Computed values

Task: estimate the PBE result for cubic Cr3Si (chromium silicide) (No. 223).
Answer: a-axis length 4.513 angstrom
Measurements on Cr3Si (Pm-3n) find a = 4.556 Å (A15).

Q: What does PBEsol give for tetragonal HoPO4 (No. 141) (remark: without LO-TO splitting)?
A: The highest optical phonon frequency at Γ is 1042 1/cm.
Experiment gives it a highest zone-centre phonon of 1055 cm⁻¹ (295 K, micro-Raman).

Task: estimate the B3LYP result for lacunar spinel AlV4S8 (No. 216).
Answer: site-resolved spin magnetic moment of V 1.68 μB

Q: What does B3LYP give for monoclinic CsCdInTe3 (cesium cadmium indium telluride) (No. 15)?
A: The a-axis length is 13.019 angstrom, the unit-cell edge length b is 13.019 angstrom, the c-axis length is 25.185 angstrom and the ∠(a, c) is 97.43 degrees.

Q: What does r2SCANh give for orthorhombic Rb2CuCl4 (rubidium copper chloride) (No. 64)?
A: The modulus of elasticity in shear (isotropic) is 8.82 GPa, the polycrystalline elastic modulus E is 22.8 GPa, the isotropic Poisson ratio ν is 0.295, the C11 is 43.4 GPa, the C12 is 11.6 GPa and the C13 is 11.6 GPa.

Task: estimate the PBEsol, Reuss's bound at 300 K, on the crystal relaxed again in that result for skutterudite CoAs3.
Answer: compression modulus 125 GPa
In experiments on it, the bulk modulus is 101 GPa (skutterudite).

Q: What does revTPSS give for NbIr (P4/mmm)?
A: The a-axis length is 2.844 angstrom and the c-axis length is 3.861 angstrom.
Measurements on it find a = 2.848, c = 3.863 Å (diffraction).

Task: estimate the revPBE+D3 result for EuZn2P2 (P-3m1).
Answer: calculated electronic band gap 0.0 eV

Q: What does r²SCAN give for orthorhombic CeRhAs (cerium rhodium arsenide) (No. 62)?
A: The C33 is 210 GPa, the C44 is 28.3 GPa and the C66 is 38.1 GPa.

Q: What does HSEsol give for α-CaF2 (remark: of the electrons alone, at long wavelengths)?
A: The refractive index n is 1.46 and the optical birefringence is 0.000.
Experimentally, CaF2 (Fm-3m) has a refractive index of 1.433 (fluorite, at 589 nm). Experimentally, CaF2 (Fm-3m) has a size of the birefringence of 0.0025 (evaporated film, from columnar microstructure, optic axis normal to film).

Q: What does r²SCAN give for rock salt YbS?
A: The C33 is 179 GPa, the C44 is 42.0 GPa and the C66 is 42.0 GPa.

Task: estimate the BLYP result for Heusler Pd2ZrAl.
Answer: formation enthalpy -0.8 eV/atom